crystal, space group, case, functional, result, observed
Ca5P8, C2/m, -1% equibiaxial strain in (001), HSE06, lattice constant a 6.845 Å; lattice constant b 11.78 Å; lattice constant c 7.516 Å; density 2.582 g/cm³; mean distance to the nearest neighbour 2.437 Å; shortest distance from P to its first shell of neighbours 2.141 Å, "Ca5P8 (C2/m): a = 6.899, b = 11.883 Å (experimental cell quoted from ICSD 74854, on the paper's own axes)"
Gd2OSc2, P4/mmm, at p = 8 GPa, HSE06, density of states within about 0.2 eV of the Fermi level 0.502 states/eV per atom; spin polarisation near the Fermi level 2.98 %; largest spin moment on one atom 6.958 μB, -
NaScW2O8, P-3m1, -, PBEsol, bulk modulus 44 GPa, -
Cu2MgSnTe4, I-42m, -, WC, energy of formation -0.16 eV per atom, -